r2SCAN+rVV10 gives vacancy-ordered double perovskite Cs2ZrBr6 (Fm-3m) a volume of 34.8 A^3/atom. HSE06 predicts that SnPbSr2O6 (P21/c, No. 14) (4 GPa) has a volume of 13.5 A^3/atom. PBEsol gives SnCdSr4P2As2 (Pm, No. 6) a volume of 28.8 A^3/atom. optB86b-vdW predicts that Ta2HfSi3C6 (P3m1) has a volume of 12.6 A^3/atom. BEEF-vdW gives Hf3CN2 (I4/mmm) a volume of 12.0 A^3/atom. mBEEF gives WMo2Si6 (C222) a volume of 13.1 A^3/atom. LDA predicts that IrZrSb (F-43m, No. 216) (biaxial ε_∥ = -2.4%, (001) plane) has a volume of 19.7 A^3/atom. GFN1-xTB (tight binding) predicts that LiAg3I4 (I-42m) has a volume of 34.4 A^3/atom. MACE-MPA-0+D3(BJ) (machine-learned potential) gives ZnAsSe2S (P-1) a volume of 22.3 A^3/atom. PBEsol predicts that K2Cs2OAt2 (I4/mmm, No. 139) has a volume of 40.7 A^3/atom. optB86b-vdW gives MoN2 (P63/mmc, No. 194) (uniaxial strain ε = +0.8% along [1-100]) a volume of 9.5 A^3/atom. PET-OMAD-S (machine-learned potential) predicts that TaPO5 (P4/nmm, No. 129) (10 GPa) has a volume of 11.2 A^3/atom. In experiments on TaPO5 (P21/c) at ambient pressure, the volume is 14.08 Å³/atom (diffraction). PBEsol gives AlAsO4 (P3121) (+0.75% biaxial strain in the (0001) plane) a volume of 14.0 A^3/atom. Experimentally, unstrained AlAsO4 (P3121) has a volume of 13.66 Å³/atom (diffraction). PET-OMat-S (machine-learned potential) gives La2NiCu3 (Pmm2) a volume of 20.4 A^3/atom. revTPSS gives Mg2Si (Fm-3m) (at 6 GPa) a volume of 19.4 A^3/atom. In experiments on Mg2Si (Fm-3m) at ambient pressure, the volume is 21.34 Å³/atom (diffraction). OFR2 predicts that Cu2CaSi2N (Fmmm, No. 69) has a volume of 14.6 A^3/atom. r2SCAN+rVV10 gives In4SbPBi2 (I-4) (+2% biaxial strain in the (001) plane) a volume of 34.0 A^3/atom. PET-OMAD-S (machine-learned potential) gives GaB3As3Sb (P3m1, No. 156) a volume of 16.7 A^3/atom. BEEF-vdW gives Hf2Si3C5 (I-4m2, No. 119) a volume of 12.6 A^3/atom. CHGNet 0.3.0 (machine-learned potential) predicts that ScFeO3 (R-3c) has a volume of 11.0 A^3/atom. PBEsol gives PdCs2F3Cl (Amm2, No. 38) a volume of 25.6 A^3/atom. PBEsol predicts that GaZn2NaO4 (I-42m, No. 121) (biaxial ε_∥ = +1%, (110) plane) has a volume of 12.4 A^3/atom. TPSS gives rock-salt InSe (Fm-3m) (+2.25% biaxial strain in the (001) plane) (remark: doubtful: the k-mesh, or the interpolation on it, may be too coarse) a volume of 26.1 A^3/atom. SevenNet-l3i5 (machine-learned potential) predicts that In4Sb3P (Cm, No. 8) (uniaxial strain ε = -1% along [001]) has a volume of 33.8 A^3/atom.